First-principles data

Within DFT (PBEsol), the neutral point defect V(Pd) in PdPt9Mn2 in P4/mmm, no. 123 (48-atom cell) (remark: doubtful) is found to have a total magnetic moment per cell of 34.1 μB. Ni3Nb in P63/mmc, no. 194 was studied in r2SCAN meta-GGA, where its E_f equals -0.27 eV atom⁻¹. In the lab, Ni3Nb (Pmmn) shows a formation enthalpy of -127.2 kJ/mol, or -0.3296 eV/atom (powder, calorimetry). Within DFT (PBEsol), the (001) face of pyroxene-type iron metagermanate (5.0 Å film) is found to have an electron affinity of 4.48 eV. NiLaO6I in P312, no. 149 was studied in SOGGA (remark: doubtful), where its directionally averaged hole effective mass (harmonic mean) equals 4.348 mₑ. Within PET-MAD-S 1.6 (machine-learned potential), the point defect Ge(Si) (4-fold site) in GaAu4La2Si3 in P-4m2, no. 115 (1 in 12) is found to have a ΔE_sub of 0.03 eV. The neutral point defect V(Al) in a sheet of AlGaSe3 (60-atom cell) was studied in r²SCAN+D3(BJ)-ATM (remark: doubtful), where its vacuum work function equals 6.18 eV. Within HSE06 hybrid DFT, the point defect Co(Cu) in copper metasilicate in P21/m, no. 11 (1 in 6) (remark: not the ground state) is found to have a calculated largest gap near EF of 3.457 eV, a calculated energy gap between occupied and unoccupied states of 3.457 eV, a total magnetic moment per cell of 8 μB and a highest spin moment of any atom of 2.717 μB. As measured, undoped CuSiO3 (dehydrated dioptase, R-3) has a band gap of 3.52 eV (powder, 300 K, UV-VIS reflectance). Within AK13, Al substituting for B in MnB2TiO6 in R-3 (25% Al) is found to have a calculated largest gap near EF of 1.800 eV and a calculated energy gap between occupied and unoccupied states of 1.800 eV. A 2D slab of gallium selenide in C2/m, no. 12 (2 layers) was studied in SOGGA, where its electron affinity equals 3.75 eV. Experimentally, GaSe (phase not stated) has an electron affinity of 3.35 eV. Within r²SCAN+SOC, a neutral Hg interstitial in Fr2HgF6 in Fm-3m (36-atom cell, from the pure elements) is found to have an E_f of -5.66 eV. Within DFT (PBEsol), a (001) thin film of InTi3 (about 10 Å thick ({10-10} on the underlying hexagonal axes), with Ga for the outermost In) is found to have a vacuum work function of 4.03 eV. Within DFT (PBEsol), the neutral point defect Al(Sb) in Al4P2AsSb in Amm2, no. 38 (32-atom cell) (remark: doubtful) is found to have a total magnetic moment per cell of 0.147 μB and a highest spin moment of any atom of 0.029 μB. Within DFT (PBEsol), Mo2WTa in Imm2, no. 44 is found to have an isotropic aggregate VS of 2.910 km/s and a Debye temperature from elastic constants of 385.1 K. Within DFT-LDA, the (100) face of Sr3AsBi in Pmmn, no. 59 (9.6 Å film) is found to have a calculated energy gap of 0.33 eV. Within HSE03, the (001) face of GaIrY in Pnma, no. 62 (7.7 Å film) is found to have an electronic density of states near the Fermi level (within about 0.2 eV) of 0.731 states/eV per atom. The point defect F(O) (site 2 of 4) in CaSbO4 in P-1, no. 2 (1 in 16) was studied in PBEsol+D3, where its total magnetic moment per cell equals 1 μB and its highest spin moment of any atom equals 0.272 μB. The point defect P(N) in InHf6N in R-3, no. 148 (1 in 4) was studied in r²SCAN+SOC, where its electronic density of states near the Fermi level (within about 0.4 eV) equals 0.769 states/eV per atom. Within r²SCANh, Al4InAsSb3P in Cm, no. 8 is found to have a calculated energy gap of 1.65 eV. Within DFT (PBEsol), NbHf2Ge in P4/mmm, no. 123 is found to have a calculated energy gap of 0.00 eV. Within HSE06 hybrid DFT, Al2Cu2PtPd3 in Fmm2, no. 42 is found to have a calculated energy gap of 0.00 eV. Within MGGAC, barium iron niobate in Fm-3m, no. 225 (remark: not the ground state) is found to have a magnetic moment of 0.50 μB/atom. Within r2SCAN meta-GGA, a (110) film of Ni2CuSb (about 10 Å thick, with Au for the outermost Cu) is found to have a vacuum work function of 4.81 eV. The neutral point defect Cu(Sn) in Sn2Cu9Mg in C2/m, no. 12 (36-atom cell) was studied in HSE06 hybrid DFT, where its electronic density of states near the Fermi level (within about 0.4 eV) equals 0.291 states/eV per atom. Within r2SCAN meta-GGA, the (100) face of Al2NiNb in I-4m2, no. 119 (7.5 Å film) is found to have an average nearest-neighbor distance ⟨dNN⟩ of 2.506 Å, a vertical distance between the film's topmost and bottommost nuclei of 6.086 Å and a shortest interatomic distance d_min of 2.412 Å. Within r2SCAN meta-GGA, the neutral point defect V(Si) in Al2LaSi2 in P-3m1, no. 164 (45-atom cell, from the pure elements) (remark: doubtful) is found to have an E_f of 2.18 eV. Within r2SCAN meta-GGA, Cu2VZrGe4 in P4mm, no. 99 is found to have an electronic density of states near the Fermi level (within about 0.4 eV) of 0.302 states/eV per atom. Within DFT (PBEsol), AsNbO4 in P21, no. 4 is found to have a calculated largest gap near EF of 2.826 eV and a calculated energy gap between occupied and unoccupied states of 2.826 eV. The point defect Bi(Se) in B4 magnesium selenide (1 in 36) was studied in vdW-DF-C09, where its total magnetic moment per cell equals 1 μB and its highest spin moment of any atom equals 0.550 μB. Within CAM-B3LYP, the neutral point defect V(Te) in CdMg2TeO6 in R3, no. 146 (40-atom cell) (remark: doubtful) is found to have a calculated largest gap near EF of 5.411 eV. Within r²SCAN+SOC, the (010) face of Zn2HgO3 in Fdd2, no. 43 (10.2 Å film) (remark: doubtful: it includes the strain energy of another functional's geometry) is found to have a surface energy per unit area of 0.65 J/m2. The point defect Ba(Y) in thortveitite-type yttrium disilicate (1 in 6) was studied in r2SCAN meta-GGA, where its total magnetic moment per cell equals 1 μB and its highest spin moment of any atom equals 0.210 μB. FeCo2Pt5Ni2 in P2/m was studied in r2SCAN meta-GGA, where its electronic density of states near the Fermi level (within about 0.2 eV) equals 0.769 states/eV per atom, its spin polarisation near the Fermi level equals -59.17 % and its highest spin moment of any atom equals 3.368 μB.